We ran DFT (PBEsol) on PbSi5C6 (#21) and found that its formation energy is 0.1 eV per atom.
We ran TM on Hf2TiSe3Te3 (#156) (at 1 GPa) and found that its density of states within about 0.2 eV of the Fermi level is 0.275 states/eV per atom.
We ran PBEsol+D3(BJ) on CuCNTe (R3m) and found that its hole mass (harmonic mean over directions) is 0.300 m_e.
We ran PET-OMAD-S (machine-learned potential) on Cu2AgVTe4 (#111) and found that its elastic Debye temperature is 155.6 K.
When GaAl4P2As3 (#160) is calculated with DFT (PBEsol), the volume is 22 Å³ per atom.
We ran DFT (PBEsol) on NbCo2B4 (#71) and found that its formation energy is -0.6 eV per atom.
When Ti2VMo2 (#166) is calculated with DFT (PBEsol), the density of states within about 0.2 eV of the Fermi level is 1.268 states/eV per atom, the shear modulus (Hill average) is 51.17 GPa, the Young's modulus (Hill average) is 140.5 GPa, the elastic constant C11 is 245.0 GPa, the elastic constant C12 is 155.1 GPa and the elastic constant C13 is 144.2 GPa.
When Na2MgSnSe4 (I-4) (at 1 GPa) is calculated with PET-OMAD-S (machine-learned potential) (remark: doubtful: it relaxed to a cell whose proportions differ from the given one's by over 8%), the volume is 27 Å³ per atom.
We ran DFT (PBEsol) on GaAsS4 (I-4) and found that its formation energy is -0.3 eV per atom.
We ran hybrid DFT (HSE06) on BaMgAsBr (P4/nmm) (+1% biaxial strain in the (110) plane) (remark: without LO-TO splitting) and found that its highest zone-center phonon is 267 cm⁻¹.
When C6N6O3 (#176) (at 2 GPa) is calculated with HSE06+D3(BJ), the theoretical smallest direct gap is 3.496 eV.
We ran r2SCANh on Rb2SrCdAs2 (#115) and found that its theoretical smallest direct gap is 1.353 eV.
We ran PET-OMat-S (machine-learned potential) on Al4PAs2Sb (#160) and found that its lowest optical phonon at the zone centre (negative if imaginary) is 47.24 cm⁻¹, its mean lattice thermal conductivity at 300 K is 26.77 W/(m K), its lattice thermal conductivity across the c axis at 300 K is 32.59 W/(m K), its lattice thermal conductivity along the c axis at 300 K is 15.15 W/(m K) and its mean lattice thermal conductivity at 300 K with a single isotope of each element is 27.02 W/(m K).
We ran HSE06+D3 on ZrAs2O6F2 (#164) and found that its volume is 15 Å³ per atom.
We ran SCAN+rVV10 on Li3SbS4 (#215) (-0.5% biaxial strain in the (001) plane) and found that its energy relative to the unstrained cell is 0.222 meV/atom and its mean in-plane stress, positive in tension is -0.248 GPa.
In experiments on PbFeO3 (charge-ordered orthorhombic perovskite superstructure, Cmcm), the ordered moment is 3.8 μB (for Fe, 2 K, neutron powder diffraction). We ran optB88-vdW on PbFeO3 (#221) and found that its density of states within about 0.2 eV of the Fermi level is 0.293 states/eV per atom, its spin polarisation near the Fermi level is -12.91 % and its largest spin moment on one atom is 2.774 μB.
When NiPdAg2O4 (P2/m) is calculated with PBE0, the theoretical smallest direct gap is 2.712 eV.
We ran hybrid DFT (HSE06) on CsNbCl6 (#148) (at 6 GPa) and found that its lattice constant a is 8.909 Å, its lattice constant c is 8.349 Å, its density is 3.807 g/cm³, its mean distance to the nearest neighbour is 2.463 Å, its shortest distance from Nb to its first shell of neighbours is 2.330 Å and its longest distance from Nb to its first shell of neighbours is 2.330 Å.
We ran v2-sregTM on ordered Sn0.5Si0.5O2 (#65) (+2% uniaxial strain along [001]) and found that its theoretical smallest direct gap is 2.482 eV.
When ε-Ti2N (P42/mnm) is calculated with PBEsol+DMFT, the largest lasting moment of a d shell in the paramagnet is 0.082 μB, the largest instantaneous moment of a d shell is 1.562 μB and the mass enhancement of the quasiparticles is 1.178.
Measurements on La2Ti2O7 (monoclinic perovskite, P21) find a band gap of 3.8 eV. When La2Ti2O7 (#12) is calculated with vdW-DF3-opt2, the theoretical band gap is 4.1 eV.
When SrPbSO6 (#149) is calculated with hybrid DFT (HSE06), the lowest optical phonon at the zone centre (negative if imaginary) is 84.06 cm⁻¹.
In the lab, unstrained AlP (F-43m) shows a smallest direct gap of 3.62 eV (experimental value from Madelung's handbook). When AlP (P42/mnm) (+1.5% biaxial strain in the (100) plane) is calculated with DFT-LDA, the theoretical smallest direct gap is 1.424 eV.
When CdPb2SeTe2 (I-4m2) is calculated with hybrid DFT (HSE06), the theoretical band gap is 1.4 eV.
We ran DFT-LDA on La2Zn2PSbO2 (P4mm) and found that its volume is 19 Å³ per atom.
When Hf2ZrGa3 (#65) is calculated with optB88-vdW, the volume is 18 Å³ per atom.
We ran PBEsol+DMFT on Co3N (P6322) (+1.5% uniaxial strain along [0001], other dimensions held) and found that its largest lasting moment of a d shell in the paramagnet is 0.597 μB, its largest instantaneous moment of a d shell is 1.585 μB and its mass enhancement of the quasiparticles is 2.215.
We ran hybrid DFT (HSE06) on C16 Zr2Ni (+2.25% uniaxial strain along [110]) and found that its density of states within about 0.2 eV of the Fermi level is 0.663 states/eV per atom, its energy relative to the unstrained cell is 0.699 meV/atom and its uniaxial stress, positive in tension is 0.365 GPa.
When GePb3 (#122) is calculated with DFT (r2SCAN), the lowest optical phonon at the zone centre (negative if imaginary) is 10.47 cm⁻¹.
When Cd2GeSiN4 (I-4) is calculated with DFT (PBEsol), the bulk modulus is 174 GPa.
When Fe3Ga (#71) is calculated with DFT (r2SCAN), the longest distance from Fe to its first shell of neighbours is 3.073 Å.
We ran DFT (PBEsol) on TiGe3N4O2 (P1) and found that its shear modulus (Hill average) is 47.22 GPa, its Young's modulus (Hill average) is 116.8 GPa, its highest zone-centre vibration of the computed cell is 878.0 cm⁻¹, its energy of mixing from Ge2N2O and Ti2N2O in the Cmc21 structure is 26.43 meV/atom, its Poisson's ratio (Hill average) is 0.237 and its longitudinal speed of sound in a polycrystal is 5.842 km/s.